Calculated properties

compound	symmetry	case	measured	functional	remark	result
orthorhombic InPdTi	Cmcm	in the HfPdIn lattice	-	DFT (r2SCAN)	-	mean distance to the nearest neighbour 2.808 Å; mean distance from the Ti site to its 13 nearest neighbours 3.080 Å
MnRu3Ga2	P-3m1	on the lattice of MnNi3Ga2	-	DFT (r2SCAN)	-	mean distance to the nearest neighbour 2.491 Å; mean distance from the Ru site to its 14 nearest neighbours 2.665 Å
SrCuTeF	P4/nmm	-1.2% uniaxial strain along [100]	-	rev-vdW-DF2	-	energy relative to the unstrained cell 0.354 meV/atom; uniaxial stress, positive in tension -0.805 GPa
TaTi2AlB	P4/mmm	-	-	PET-MAD-S 1.6 (machine-learned potential)	-	elastic constant C44 71.40 GPa; Poisson's ratio (Hill average) 0.260; longitudinal speed of sound in a polycrystal 6.478 km/s; transverse speed of sound in a polycrystal 3.687 km/s; elastic Debye temperature 489.4 K
Mn3AgAs	P-4m2	-	-	DFT (LDA)	-	formation energy 0.78 eV/atom
cubic ordered W0.375Mo0.625	Im-3m	-	-	DFT (LDA)	-	volume 15.1 Å³/atom
monoclinic Mg2SrBa2As4	C2/m	-	-	DFT (r2SCAN)	-	highest zone-centre vibration of the computed cell 273.7 cm⁻¹; energy of mixing from Ba3Mg2As4 and Sr3Mg2As4 in the C2/m structure -13.06 meV/atom
monoclinic ordered Mg0.4Zn0.4Cd0.2S	Cm	-	-	DFT (PBEsol)	-	volume 21.5 Å³/atom
15R-ZnS	R3m	+3.6% uniaxial strain along [11-20]	unstrained ZnS (phase not stated): band gap = 3.54 eV (300 K, direct)	PBEsol+U	-	calculated band gap 2.39 eV
RbLi2BiBr3Cl3	P1	-	-	AM05	-	electron effective mass 1.02 m_e
Li2GeSe3	Cc	-	-	SCAN+rVV10	doubtful	electron effective mass 0.44 m_e
RhPtAl2	Fm-3m	-	-	hybrid DFT (HSE06)	-	density of states within about 0.2 eV of the Fermi level 0.529 states/eV per atom; mean Fermi velocity 5.982 10⁵ m/s
Sr2AlVO6	Fm-3m	-	-	N12	-	volume 10.7 Å³/atom
Y2RuZn2	I4/mmm	-	-	PET-OMat-S (machine-learned potential)	-	bulk modulus 71 GPa
monoclinic RuTa5	C2/m	-	-	DFT (PBEsol)	-	bulk modulus 231 GPa
SrSbAsO6	P312	-	-	DD-PBE0	-	calculated smallest direct gap 6.484 eV
trigonal Ba3OTe2	P-3m1	-	-	MS0	-	calculated band gap 1.74 eV
triclinic ordered Mo0.5W0.5O3	P-1	-	-	DFT (PBEsol)	-	bulk modulus 40 GPa
GaAl3N4	P-43m	+1.5% biaxial strain in the (001) plane, other dimensions held	Al0.75Ga0.25N (alloy, wurtzite, P63mc): band gap = 5.25 eV (film, 300 K, deep-UV photoluminescence)	hybrid DFT (HSE06)	-	calculated smallest direct gap 4.532 eV
tetragonal CdRb2F2I2	I4/mmm	-0.5% (001) biaxial strain	-	SOGGA	-	energy relative to the unstrained cell 0.393 meV/atom; mean in-plane stress, positive in tension -0.336 GPa
Ag4Pd4Ge	I4/mmm	-	-	r2SCAN+rVV10	-	formation energy -0.10 eV/atom
cubic AlRh2Li	Fm-3m	in the MnRh2Al lattice	-	DFT (PBEsol)	-	lowest optical phonon at the zone centre (negative if imaginary) 143.3 cm⁻¹
monoclinic LiSeO3F	C2/m	-	-	DD-r2SCANH	-	calculated band gap 8.96 eV
Sr2Bi2O7	Imma	-0.8% uniaxial strain along [001]	-	DFT (r2SCAN)	-	volume 15.1 Å³/atom